Simulation summary

Ca2STe in P4/mmm
functional: HSE06 hybrid DFT
remark: without LO-TO splitting
highest zone-center phonon: 237 cm⁻¹

ZrHfNbN3 in P3m1, no. 156
functional: DFT (PBEsol)
remark: without LO-TO splitting
highest zone-center phonon: 546 cm⁻¹

rhombohedral barium titanate, at 10 GPa
functional: DFT (PBEsol)
remark: doubtful: two programs disagree under PBEsol; without LO-TO splitting
highest zone-center phonon: 507 cm⁻¹
measured: BaTiO3 (R3m) at ambient pressure: highest zone-centre phonon 522 cm⁻¹ (single crystal, Raman scattering)

Rb2AgTlI4 in P2/m, no. 10
functional: r2SCAN meta-GGA
remark: without LO-TO splitting
highest zone-center phonon: 102 cm⁻¹

ZnPInS4 in Imma, no. 74
functional: DFT (PBEsol)
remark: without LO-TO splitting
highest zone-center phonon: 361 cm⁻¹

SnPtSSe3 in P3m1, no. 156
functional: rVV10
remark: without LO-TO splitting
highest zone-center phonon: 283 cm⁻¹

LaIr2Zn2B in P4/mmm, no. 123
functional: DFT (PBEsol)
remark: without LO-TO splitting
highest zone-center phonon: 653 cm⁻¹

Pt3Cu2 in R-3m, no. 166, at 8 GPa
functional: PET-OMat-S (machine-learned potential)
remark: without LO-TO splitting
highest zone-center phonon: 256 cm⁻¹

ordered ZnS0.5Te0.5 in R3m, no. 160
functional: HSE06 hybrid DFT
remark: without LO-TO splitting
highest zone-center phonon: 324 cm⁻¹

AgBiSBr2 in Cmcm
functional: DFT (PBEsol)
remark: without LO-TO splitting
highest zone-center phonon: 281 cm⁻¹

Ta3In in Pm-3n, no. 223
functional: DFT (PBEsol)
remark: without LO-TO splitting
highest zone-center phonon: 211 cm⁻¹

CoPdAu2In in P3m1, no. 156
functional: r2SCAN meta-GGA
remark: not the ground state; without LO-TO splitting
highest zone-center phonon: 216 cm⁻¹

bismuth oxytelluride in I4/mmm, no. 139, uniaxial ε_[001] = +3%, ε⊥ = 0
functional: PET-MAD-S 1.6 (machine-learned potential)
remark: without LO-TO splitting
highest zone-center phonon: 390 cm⁻¹

hexagonal Li3Sb in P63/mmc
functional: DFT (PBEsol)
remark: without LO-TO splitting
highest zone-center phonon: 424 cm⁻¹

Si2CN4 in Aea2, no. 41, under uniaxial strain of +1.2% in the [100] direction
functional: r2SCAN meta-GGA
remark: without LO-TO splitting
highest zone-center phonon: 2337 cm⁻¹

ordered Sn0.5Ge0.4Si0.1 in Imm2, no. 44, shear strain of +0.75% between the [001] and [100] directions
functional: PET-MAD-S 1.6 (machine-learned potential)
remark: without LO-TO splitting
highest zone-center phonon: 335 cm⁻¹